{"formula": "ZrCuSi", "sg": "Pnma", "case": "(210) face", "xc": "r2SCAN", "vacuum work function [eV]": 4.23}
{"formula": "Pd₇B₄", "sg": "C2/c", "case": "(011) face", "xc": "r2SCAN", "vacuum work function [eV]": 4.44}
{"formula": "NaInGe2N4", "sg": "Pc", "case": "(010) surface, against: water", "xc": "G₀W₀@r²SCAN, with the vacuum from r²SCAN", "ionization energy (G0W0) [eV]": 6.20, "depth of the G0W0 quasiparticle conduction band edge below the vacuum level [eV]": 3.37}
{"formula": "CsGaAl₂As₂Te₂", "sg": "I4̄m2", "case": "(100) face", "xc": "r²SCAN+rVV10", "ionization energy (IE) calculated with a semilocal XC functional [eV]": 4.36, "electron affinity (semilocal DFT) [eV]": 3.03}
{"formula": "LiInO2", "sg": "Fd-3m", "xc": "r²SCAN+rVV10", "enthalpy of formation [eV per atom]": -1.97}
{"formula": "Mg₂HfO₄", "sg": "R3̄m", "xc": "r²SCAN+rVV10", "net magnetization [Bohr magnetons per atom]": 0.00}
{"formula": "Ag₇CuAl₇BTe₁₆", "sg": "P2", "case": "(121̄) face", "xc": "r2SCAN", "specific surface energy [J m⁻²]": 0.30}
{"formula": "Ca(BF4)2", "sg": "I-4m2", "xc": "r2SCAN", "V/N [Å³ per atom]": 12.2, "experiment": "Ca(BF4)2 (Pbca): volume = 12.56 Å³/atom (diffraction)"}
{"formula": "CaY₄N₄", "sg": "I4/m", "xc": "r2SCAN", "ρ_calc [g/cm3]": 4.96, "E_compound − E_competing phases [meV/atom]": 100, "energy of cohesion [eV per atom]": 5.83, "Fermi-level density of states [per eV per atom]": 0.22}
{"formula": "SrDy2Al2O7", "sg": "I4/mmm", "xc": "HSE06", "remark": "4f levels left out", "calculated bandgap energy [eV]": 5.52}
{"formula": "Cr3Ru2Ge2", "sg": "P4/mmm", "xc": "r2SCAN", "rigidity modulus [GPa]": 104, "tensile modulus [GPa]": 251}
{"formula": "Zr₂CO", "sg": "P6₃mc", "case": "(101̄0) face", "xc": "r2SCAN", "specific surface energy [J m⁻²]": 2.06}
{"formula": "TlGaCl₆", "sg": "P1̄", "xc": "HSE06", "calculated bandgap energy [eV]": 1.63}
{"formula": "Nb3Mo3TlIn2B6", "sg": "Pmmn", "case": "no spin", "xc": "r²SCAN+rVV10", "ρ_calc [g/cm3]": 8.43, "energy of cohesion [eV per atom]": 6.12, "Fermi-level density of states [per eV per atom]": 0.353}
{"formula": "ordered Mg₀.₈Zn₀.₂O", "sg": "Cmcm", "xc": "r2SCAN", "ρ_calc [g/cm3]": 3.65, "E_compound − E_competing phases [meV/atom]": 63, "energy of cohesion [eV per atom]": 4.90}
{"formula": "Ba₂Sr₆LaAsS₈", "sg": "P4₂/mnm", "xc": "r²SCAN+rVV10", "ρ_calc [g/cm3]": 4.07, "E_compound − E_competing phases [meV/atom]": 44, "energy of cohesion [eV per atom]": 5.03}